Calculated properties

Formula, Space group, System, Functional, Remark, Result, observed
rhombohedral Li7TaO6, R3, -, PBEsol, -, enthalpy of formation -2.27 eV atom⁻¹, -
rhombohedral Ga3Al2N5, R3m, -, r²SCAN, -, cell volume per atom 11.0 Å^3/atom, -
L12 Cu3Ag, -, -2% biaxial strain in the (001) plane, EAM (force field), -, lowest optical-branch frequency at the BZ center (negative for an imaginary mode) 120.5 cm-1, -
rhombohedral SnGe2N4, R3m, +2.4% biaxial strain in the (0001) plane, PBE0@PBE, -, calculated lowest direct band-gap energy E_dir 2.107 eV, -
rhombohedral LuAlO3, R3c, on the lattice of InAlO3, PBE, -, lowest optical-branch frequency at the BZ center (negative for an imaginary mode) 125.3 cm-1, -
HfNb5C3Ge3, P3m1, -, PBEsol, -, DOS within ~0.4 eV of E_F 0.719 states/eV per atom, -
trigonal La2O3, P-3m1, +2.4% biaxial strain in the (10-10) plane, HSE06@PBE, -, calculated energy gap 5.64 eV, unstrained La2O3 (P-3m1): band gap = 5.4 eV
orthorhombic Al3NAs2, Imm2, -, r2SCAN+D3(BJ), -, calculated lowest direct band-gap energy E_dir 0.308 eV, -
orthorhombic SbTaO4, Cmmm, -, PBE, -, electron effective mass m* 0.46 m_0, -
monoclinic ZnSnS2, Pm, -, HSE06@PBE, -, calculated energy gap 0.96 eV, -
cubic NiCu, Pm-3m, -, LDA, doubtful, DOS within ~0.2 eV of E_F 1.228 states/eV per atom; energy relative to the P-6m2 phase 53.57 meV/atom, -
monoclinic SnCdSeTe, Pm, on the lattice of SnGeSeTe, LDA, -, calculated energy gap 0.00 eV, -
monoclinic Ga6SbPTe4, C2/m, -, PET-MAD-S 1.6 (machine-learned potential), -, cell volume per atom 23.3 Å^3/atom, -
cubic AgCu2Ga, F-43m, -, PBEsol, -, enthalpy of formation 0.00 eV atom⁻¹, -
LiCoO2, P63mc, -, PBEsol, -, cell volume per atom 8.0 Å^3/atom, "LiCoO2 (R-3m): volume = 8.04 Å³/atom (298 K, diffraction)"
orthorhombic TlGeI3, Cmcm, -, PET-MAD-S 1.6 (machine-learned potential), without LO-TO splitting, highest phonon wavenumber at q = 0 (without LO–TO splitting) 131 cm-1, -